According to PET-OMAD-S (machine-learned potential), rhombohedral Sn₂GeSi [R3m] has an elastic constant C44 of 24.18 GPa, a Poisson's ratio (Hill) of 0.282, a calculated Vickers hardness (empirical relation) of 4.137 GPa, a longitudinal sound speed in the polycrystalline material of 4.224 km s⁻¹, a transverse elastic wave velocity in the polycrystal of 2.325 km s⁻¹ and a Debye temperature from elastic wave velocities of 255.0 K.
According to PET-OMat-S (machine-learned potential), rhombohedral Ag₂Cu₃Cl₄Br [R3m] has an elastic constant C44 of 7.85 GPa.
According to PET-OMat-S (machine-learned potential), tetragonal RuCuAl₄ [I422] (remark: doubtful: the cell is unstable against strain in DFT) has an elastic constant C44 of 42.39 GPa and a Poisson's ratio (Hill) of 0.320.
At the MACE-MPA-0 (machine-learned potential) level, trigonal MgZn₂Cd₃O₆ [P3m1] shows an elastic constant C44 of 21.32 GPa, a frequency of the highest optical mode at Γ in the computed cell of 552.6 cm^-1 and a mixing energy relative to MgZn₅O₆ and MgCd₅O₆ in the P3m1 structure of 27.94 meV atom⁻¹.
At the MACE-MPA-0+D3(BJ) (machine-learned potential) level, rhombohedral NiTiCl₆ [R3] shows an elastic constant C44 of 3.10 GPa and a Poisson's ratio (Hill) of 0.268.
According to PET-OMat-S (machine-learned potential), tetragonal SrCuZnGe₂ [I-4m2] has an elastic constant C44 of 33.61 GPa.
According to r²SCAN+D3(BJ)-ATM, trigonal In₂TeS [P3m1] has an elastic constant C44 of 8.27 GPa.
According to EAM (force field), tetragonal W₄Mo₃ [I4/mmm] has an elastic constant C44 of 136.3 GPa, a Poisson's ratio (Hill) of 0.293, a longitudinal sound speed in the polycrystalline material of 5.602 km s⁻¹, a transverse elastic wave velocity in the polycrystal of 3.030 km s⁻¹ and a Debye temperature from elastic wave velocities of 400.4 K.
According to PET-OMAD-S+D3(BJ) (machine-learned potential), rhombohedral ZnBi₂Se₄ [R-3m] has an elastic constant C44 of 27.80 GPa.
According to PET-MAD-S 1.6 (machine-learned potential), trigonal Ga₂AlP₂As [P3m1] has an elastic constant C44 of 40.32 GPa.
According to DFT-PBE, InGaSb2 [P3m1] (remark: doubtful) has an elastic constant C44 of 18.30 GPa, a Poisson's ratio (Hill) of 0.261, a calculated Vickers hardness (empirical relation) of 3.387 GPa, a longitudinal sound speed in the polycrystalline material of 3.604 km s⁻¹, a transverse elastic wave velocity in the polycrystal of 2.049 km s⁻¹ and a Debye temperature from elastic wave velocities of 210.9 K.
According to PET-OMAD-S (machine-learned potential), trigonal Zn₂SeTe [P3m1] has an elastic constant C44 of 20.46 GPa.
According to PET-MAD-S 1.6 (machine-learned potential), Cs2FI [P4/mbm] has an elastic constant C44 of 6.46 GPa, a Poisson's ratio (Hill) of 0.278, a longitudinal sound speed in the polycrystalline material of 2.223 km s⁻¹, a transverse elastic wave velocity in the polycrystal of 1.232 km s⁻¹ and a Debye temperature from elastic wave velocities of 118.6 K.
At the PET-OMAD-S (machine-learned potential) level, rhombohedral In₂GaAl₂As₅ [R3m] shows an elastic constant C44 of 25.73 GPa.
According to PBE+D3(BJ), Cd2AsBr [R3m] (remark: doubtful) has an elastic constant C44 of 4.03 GPa and a Poisson's ratio (Hill) of 0.431.
At the DFT-PBE level, rhombohedral In₂CS [R3m] shows an elastic constant C44 of 19.74 GPa.
At the PET-MAD-S 1.6 (machine-learned potential) level, tetragonal Li₄PH [I4₁/a] shows an elastic constant C44 of 27.50 GPa, a frequency of the highest optical mode at Γ in the computed cell of 904.8 cm^-1, a Poisson's ratio (Hill) of 0.185, a longitudinal sound speed in the polycrystalline material of 7.146 km s⁻¹, a transverse elastic wave velocity in the polycrystal of 4.443 km s⁻¹ and a Debye temperature from elastic wave velocities of 596.4 K.
At the SevenNet-0 (machine-learned potential) level, rhombohedral PbCdTe₂ [R-3m] shows an elastic constant C44 of 15.35 GPa, a Poisson's ratio (Hill) of 0.357, a longitudinal sound speed in the polycrystalline material of 2.742 km s⁻¹, a transverse elastic wave velocity in the polycrystal of 1.292 km s⁻¹ and a Debye temperature from elastic wave velocities of 136.5 K.
At the PET-OMat-S+D3(BJ) (machine-learned potential) level, trigonal TiPBr [P3m1] shows an elastic constant C44 of 12.37 GPa and a Poisson's ratio (Hill) of 0.234.
According to DFT-PBE, SnSiO4 [I41/amd] has an elastic constant C44 of 77.30 GPa, a Poisson's ratio (Hill) of 0.304, a longitudinal sound speed in the polycrystalline material of 7.499 km s⁻¹, a transverse elastic wave velocity in the polycrystal of 3.979 km s⁻¹ and a Debye temperature from elastic wave velocities of 595.1 K.
At the DFT-PBEsol level, tetragonal MgCdTe₂ [I-42d] shows an elastic constant C44 of 17.78 GPa, a Poisson's ratio (Hill) of 0.352, a longitudinal sound speed in the polycrystalline material of 3.390 km s⁻¹, a transverse elastic wave velocity in the polycrystal of 1.621 km s⁻¹ and a Debye temperature from elastic wave velocities of 168.0 K.
At the PET-OMat-S (machine-learned potential) level, hexagonal Ta₂NbV₃N₆ [P-6] shows an elastic constant C44 of 170.6 GPa, a frequency of the highest optical mode at Γ in the computed cell of 705.6 cm^-1 and a mixing energy relative to TaVN₂ and NbVN₂ in the P-6 structure of 3.480 meV atom⁻¹.
According to PET-OMat-S+D3(BJ) (machine-learned potential), trigonal Cs₃RbWSeO₆ [P3] has an elastic constant C44 of 3.46 GPa, a frequency of the highest optical mode at Γ in the computed cell of 867.9 cm^-1, a mixing energy relative to Cs₄WSeO₆ and Rb₄WSeO₆ in the P3 structure of -1.455 meV atom⁻¹, a Poisson's ratio (Hill) of 0.362, a longitudinal sound speed in the polycrystalline material of 2.565 km s⁻¹ and a transverse elastic wave velocity in the polycrystal of 1.193 km s⁻¹.
At the MACE-MPA-0 (machine-learned potential) level, TaSiC2 [P63mc] shows an elastic constant C44 of 38.24 GPa.
According to PET-OMat-S+D3(BJ) (machine-learned potential), trigonal Y₃Sc₂InN₆ [P3m1] has an elastic constant C44 of 105.1 GPa.
According to PET-MAD-S 1.6 (machine-learned potential), rhombohedral HgZn₄S₅ [R3m] has an elastic constant C44 of 23.48 GPa and a Poisson's ratio (Hill) of 0.324.
At the MACE-MPA-0 (machine-learned potential) level, Li2ZrSiO5 [P4/nmm] shows an elastic constant C44 of 62.66 GPa, a frequency of the highest optical mode at Γ in the computed cell of 928.5 cm^-1, a Poisson's ratio (Hill) of 0.283, a longitudinal sound speed in the polycrystalline material of 7.643 km s⁻¹, a transverse elastic wave velocity in the polycrystal of 4.206 km s⁻¹ and a Debye temperature from elastic wave velocities of 622.9 K.
According to MACE-MPA-0 (machine-learned potential), trigonal TaNbN₂ [P-3m1] has an elastic constant C44 of 143.9 GPa.
According to SevenNet-l3i5 (machine-learned potential), trigonal Ag₈OF₃ [P-3m1] has an elastic constant C44 of 19.89 GPa, a frequency of the highest optical mode at Γ in the computed cell of 279.5 cm^-1, a mixing energy relative to Ag₂F and Ag₂O in the P-3m1 structure of -9.192 meV atom⁻¹, a Poisson's ratio (Hill) of 0.397, a longitudinal sound speed in the polycrystalline material of 3.616 km s⁻¹ and a transverse elastic wave velocity in the polycrystal of 1.497 km s⁻¹.
According to DFT-r2SCAN, bcc Fe [Im-3m] has an elastic constant C44 of 95.85 GPa, a largest local magnetic moment (spin contribution) of 2.707 μB, a Poisson's ratio (Hill) of 0.340, a longitudinal sound speed in the polycrystalline material of 5.746 km s⁻¹, a transverse elastic wave velocity in the polycrystal of 2.828 km s⁻¹ and a Debye temperature from elastic wave velocities of 416.1 K. In the lab, it shows a C44 of 117 GPa (298 K, ambient conditions), an ordered moment of 2.22 μB (bcc, for Fe, polarised neutron diffraction), a Poisson's ratio of 0.29 (α, bcc), a longitudinal speed of sound of 5900 m/s, or 5.9 km/s (298 K), a transverse speed of sound of 3240 m/s, or 3.24 km/s (293 K) and a Debye temperature of 470 K (compiled low-temperature limit).
At the PET-OMat-S (machine-learned potential) level, Mo2AlN3 [R32] shows an elastic constant C44 of 113.4 GPa, a frequency of the highest optical mode at Γ in the computed cell of 670.9 cm^-1, a Poisson's ratio (Hill) of 0.334, a longitudinal sound speed in the polycrystalline material of 7.754 km s⁻¹, a transverse elastic wave velocity in the polycrystal of 3.869 km s⁻¹ and a Debye temperature from elastic wave velocities of 604.7 K.
According to SevenNet-0 (machine-learned potential), rhombohedral In₃AlO₆ [R3] has an elastic constant C44 of 59.82 GPa, a frequency of the highest optical mode at Γ in the computed cell of 596.9 cm^-1, a Poisson's ratio (Hill) of 0.323, a longitudinal sound speed in the polycrystalline material of 6.167 km s⁻¹, a transverse elastic wave velocity in the polycrystal of 3.151 km s⁻¹ and a Debye temperature from elastic wave velocities of 459.0 K.